DFT results

## calcium tungsten oxide (CaWO4) in I4_1/a
r2SCAN+D3 results
ω_max(Γ) with LO-TO splitting: 928 1/cm

## FeAl in Pm-3m
r2SCAN+rVV10 results
local spin moment on Fe: 2.23 μ_B
measured: ordered moment 0 μB (for Fe)

## alpha-Ti in P6_3/mmc
vdW-DF-cx results
lattice constant a: 2.903 Å
unit cell dimension c: 4.595 Å
measured: a = 2.95, c = 4.68 Å (hcp (α), 293 K, X-ray diffraction)

## zero-dimensional perovskite Cs4PbBr6
PBE0 results
theoretical E_gap: 5.5 eV
measured: optical gap 3.94 eV (single crystal, 295 K, optical absorption)

## Tl6SI4 in P4/mnc
revPBE+D3 results
enthalpy of formation: -0.6 eV/atom
measured: formation enthalpy -595.1 kJ/mol (298 K, EMF)

## LiAl(PO4)(OH) in P-1
r2SCAN+D3 results
static εr: 7

## rutile-type MnF2
PBEsol+U, on the crystal relaxed again in that, with a U of 3.9 eV on Mn results
ω_max(Γ) with LO-TO splitting: 480 1/cm

## ZnSb2O6 in P4_2/mnm
LAK results
lattice constant a: 4.717 Å
unit cell dimension c: 9.377 Å
measured: a = 4.67, c = 9.24 Å (ordoñezite)

## pyrite FeS2
vdW-DF-cx results
isotropic shear modulus: 148 GPa
Young's modulus (isotropic average): 345 GPa
polycrystalline Poisson's ratio ν: 0.171
c11: 439 GPa
c12: 42.6 GPa
c13: 42.6 GPa
measured: shear modulus 125.7 GPa (pyrite, 298 K, isotropic average), Young's modulus 286.8 GPa (pyrite, 298 K, average value), Poisson's ratio 0.137 (pyrite), C11 381.8 GPa (cubic, single crystal), C12 31 GPa (single crystal, ultrasonic)

## C15 HfZn2
optB86b-vdW results
lattice constant a: 7.276 Å
measured: a = 7.32 Å (diffraction)

## T′-Nd2CuO4
PBE+D3 results
enthalpy of formation: -2.6 eV/atom

## sodium cobalt oxide (Na7Co2O6) in C2/c
AM05 results
mean atomic volume: 14 Å³ per atom
measured: volume 14.47 Å³/atom (diffraction)

## manganese boride (MnB4) in P2_1/c
r2SCAN+D3 results
bulk modulus K: 286 GPa
measured: bulk modulus 254 GPa (monoclinic, Peierls-distorted, synchrotron powder X-ray diffraction in diamond anvil cell)

## orthorhombic CuFe2S3
optB86b-vdW results
lattice constant a: 6.196 Å
b: 10.841 Å
unit cell dimension c: 6.280 Å
measured: a = 6.22, b = 11.1, c = 6.46 Å (diffraction, on the paper's own axes)

## MnPd intermetallic in Pm-3m
AM05 results
mean atomic volume: 14 Å³ per atom
measured: volume 15.63 Å³/atom (diffraction)

## marcasite-type OsP2 in Pnnm
PBE+D3 results
mean atomic volume: 15 Å³ per atom
measured: volume 14.64 Å³/atom (diffraction)